Simulation summary

* In5N4P (space group R3m), -0.75% uniaxial strain along [0001]: r2SCAN-L density of states within about 0.2 eV of the Fermi level 0.069 states/eV per atom
* Cs2ZnGeCl6 (space group No. 225): PET-OMAD-S (machine-learned potential) bulk modulus 34 GPa
* Al4PN2Sb (space group No. 115): LDA lowest optical phonon at the zone centre (negative if imaginary) 81.05 cm⁻¹
* InNi2Ga (space group No. 123): SevenNet-l3i5 (machine-learned potential) formation energy -0.26 eV per atom
* LuPdCuSn (space group No. 216): HSE12s (remark: without LO-TO splitting) highest zone-center phonon frequency 141 cm⁻¹
* ZnO (space group F-43m), -2.4% uniaxial strain along [001]: LDA volume 11.3 Å³ per atom [experiment: unstrained ZnO (P63mc): volume = 11.90 Å³/atom (293 K, diffraction)]
* HfNiSi (space group No. 139): HSEsol+SOC computed band gap 0.00 eV
* Cd4SeTe3 (space group No. 6), (001) biaxial strain, ε = -0.5%: HSE computed smallest direct gap 1.301 eV, energy relative to the unstrained cell 0.337 meV/atom, mean in-plane stress, positive in tension -0.321 GPa
* InGa2Al2N5 (space group No. 160): r²SCAN formation energy -0.85 eV per atom
* Ag3GeS4 (space group No. 121): LDA density of states within about 0.2 eV of the Fermi level 0.644 states/eV per atom
* ZnCd2HgS4 (space group No. 111): GGA-PBEsol bulk modulus 65 GPa
* MgZnTe2 (space group No. 115), +2.4% strain applied along the [001] axis: PBEsol+D3(BJ) volume 29.5 Å³ per atom
* Mg2ScCu3 (space group No. 123), with the lattice vectors of Mg2ScPd3: HSE density of states within about 0.2 eV of the Fermi level 0.356 states/eV per atom
* Al2BP2As (space group No. 119): GGA-PBEsol (remark: doubtful) static dielectric constant 12.1
* Sn3PtS4Se4 (space group P3m1): rVV10 lowest optical phonon at the zone centre (negative if imaginary) 62.18 cm⁻¹
* NiPt3Au4 (space group No. 166): LDA (remark: doubtful: it includes the strain energy of another functional's geometry) energy of mixing from PtAu and NiAu in the R-3m structure -5.823 meV/atom